First-principles data

BEEF-vdW gives CoGe$_{2}$ (cobalt digermanide) in C2/m, monoclinic (+3% biaxial strain in the (001) plane, other dimensions held) a theoretical electronic band gap of 0.00 eV. As measured, unstrained CoGe2 (phase not stated) has a band gap of 0 eV (metallic, no gap).
DD-r2SCANH predicts that ThOF$_{2}$ (thorium oxyfluoride) in Pmmn, orthorhombic has a theoretical electronic band gap of 7.63 eV.
HSE06 predicts that Lu5Ru4In in P4/mmm has a theoretical electronic band gap of 0.00 eV.
CAM-B3LYP gives famatinite-type In3GaAs4 in I-42m (+1.5% uniaxial strain along [001]) a theoretical electronic band gap of 2.49 eV. Measurements on unstrained In0.75Ga0.25As (alloy, F-43m) find a band gap of 0.57 eV (12 K, band-to-band photoluminescence peak).
sX-LDA gives a 2D sheet of Ge$_{2}$Bi$_{2}$Se$_{5}$ (+1% biaxial strain in its plane) (remark: doubtful: the cell may not be fully relaxed) a theoretical electronic band gap of 0.85 eV.
HSE12 predicts that Cs$_{3}$KPd$_{2}$H$_{4}$ in Amm2, orthorhombic (on the lattice of Cs3RbPd2H4) has a theoretical electronic band gap of 1.93 eV.
r2SCAN gives LaMnSiN in P4/nmm, tetragonal a theoretical electronic band gap of 0.00 eV.
HISS predicts that C$_{32}$H$_{30}$O$_{8}$S$_{2}$ in P$\bar{1}$, triclinic (at 2 GPa) has a theoretical electronic band gap of 1.28 eV.